Computed values

compound & symmetry & functional & enthalpy of formation [eV/atom] & lab value \\
\hline
FeAsO4 & Pnma & r2SCAN+U+rVV10 & -1.51 & FeAsO4 (P21/c): formation enthalpy = -899 kJ/mol (298.15 K, calorimetry) \\
CaMgPCl & P63mc & hybrid DFT (HSE06) & -1.58 & - \\
LuHfN2 & R-3m & DFT (r2SCAN) & -2.03 & - \\
KBa3Sn2TaO10 & I4mm & DFT (r2SCAN) & -2.65 & - \\